PbAlRe (I4mm, no. 107) by DFT (r2SCAN) -> calculated direct gap Eg,dir 0.642 eV
HgCa2F6 (Immm, no. 71), ε_biax = +2.4% in the (001) plane, all other strains zero by hybrid DFT (HSE06) -> calculated direct gap Eg,dir 5.035 eV
AgCaSb (P63mc, no. 186) by PBE0 -> calculated direct gap Eg,dir 1.857 eV
Na2PH (I4mm, no. 107), using the Na2AsH cell parameters by hybrid DFT (HSE06) -> calculated direct gap Eg,dir 2.016 eV
GaN (R3m, no. 160), biaxial ε∥ = -1.6%, (0001) plane by hybrid DFT (HSE06) -> calculated direct gap Eg,dir 3.184 eV [experiment: unstrained GaN (P63mc): band gap 3.39 eV (bulk)]
SiSn (I212121, no. 24) by evGW@r²SCAN -> calculated direct gap Eg,dir 0.638 eV
TiO2 (I-4, no. 82), using the GeO2 cell parameters by DD-PBE0 -> calculated direct gap Eg,dir 6.996 eV [experiment: unstrained TiO2 (anatase, I41/amd): smallest direct gap 3.98 eV (experiment quoted from earlier work)]
GaInAlBAs4 (Pm, no. 6) by DD-r²SCANH -> calculated direct gap Eg,dir 1.034 eV
AlGa2BP4 (R3m, no. 160), using the Ga2AlBAs4 cell parameters by hybrid DFT (HSE06) -> calculated direct gap Eg,dir 1.335 eV
BSi2As (I-42d) by r²SCAN+D3(BJ) -> calculated direct gap Eg,dir 0.244 eV
Sn4HfS6Se4 (P3m1, no. 156), ε_biax = +1.5% in the (0001) plane, all other strains zero by SOGGA -> calculated direct gap Eg,dir 0.789 eV
Ga2MgSe4 (P-42m, no. 111) by SCAN+rVV10 -> calculated direct gap Eg,dir 1.677 eV [experiment: Ga2MgSe4 (defect chalcopyrite-like, tetragonal, I-4): band gap 2.96 eV (powder, 300 K, UV-Vis-NIR diffuse reflectance)]
3R-AlAgO2 by evGW0@r²SCAN -> calculated direct gap Eg,dir 4.352 eV
In4Ga2P3As3 (P3m1), at 2 GPa by MGGAC -> calculated direct gap Eg,dir 1.254 eV
6H-PbI2 by hybrid DFT (HSE06) -> calculated direct gap Eg,dir 2.939 eV [experiment: PbI2 (P-3m1): band gap 2.6 eV (300 K)]
NbRb2SeCl5 (I4mm, no. 107) by DFT-LDA -> calculated direct gap Eg,dir 1.456 eV
InAgMg2Se4 (I-42m, no. 121), at p = 1 GPa by r²SCAN0 -> calculated direct gap Eg,dir 3.173 eV
CdY2O4 (Cmcm) by RS-DDH -> calculated direct gap Eg,dir 4.984 eV
Ca3AsBrCl2 (P4/mmm, no. 123) by DD-r²SCANH -> calculated direct gap Eg,dir 3.440 eV
MgNaRbO2 (C2/c, no. 15), at p = 20 GPa by HSE12 -> calculated direct gap Eg,dir 6.162 eV
Cr2S3Se (P3m1, no. 156), at p = 2 GPa by HSE06+D3(BJ) -> calculated direct gap Eg,dir 0.893 eV
SrS3 (Aea2) by hybrid DFT (HSE06) -> calculated direct gap Eg,dir 2.127 eV
TlLi2I3 (P-4m2, no. 115), at p = 4 GPa by hybrid DFT (HSE06) -> calculated direct gap Eg,dir 4.107 eV
ScGaAlN3 (P3m1), +0.75% biaxial strain in the (0001) plane by hybrid DFT (HSE06) -> calculated direct gap Eg,dir 3.340 eV
In2Ba3O5Se (P4/mmm, no. 123) by evGW@r²SCAN -> calculated direct gap Eg,dir 2.266 eV
In3AlP4 (P-43m, no. 215), uniaxial [111] strain of -2% by DFT (r2SCAN) -> calculated direct gap Eg,dir 1.635 eV [experiment: In3AlP4 (alloy, P63mc): band gap 2.05 eV (nanostructure, 300 K, cathodoluminescence)]
Mg4SSe3 (Pm-3m, no. 221), at p = 9 GPa by hybrid DFT (HSE06) -> calculated direct gap Eg,dir 3.010 eV
AlGa5P2As4 (R3, no. 146), uniaxial [1-100] strain of +1.2% by DD-r²SCANH -> calculated direct gap Eg,dir 1.663 eV
HgSnS2 (P3m1, no. 156), uniaxial [11-20] strain of +1% by B3LYP -> calculated direct gap Eg,dir 1.866 eV
Mg6SSe2Te3 (Pm), +1.2% biaxial strain in the (100) plane by PBE0 -> calculated direct gap Eg,dir 3.510 eV
CuInS2 (P-4m2), on the lattice of CuInSe2 by HSE12s -> calculated direct gap Eg,dir 1.030 eV [experiment: unstrained CuInS2 (I-42d): band gap 1.5 eV (optical absorption and thermoreflectance)]
Be2Cd2S3Se (R3m, no. 160), -1.5% strain along [1-100], no Poisson relaxation by hybrid DFT (HSE06) -> calculated direct gap Eg,dir 2.587 eV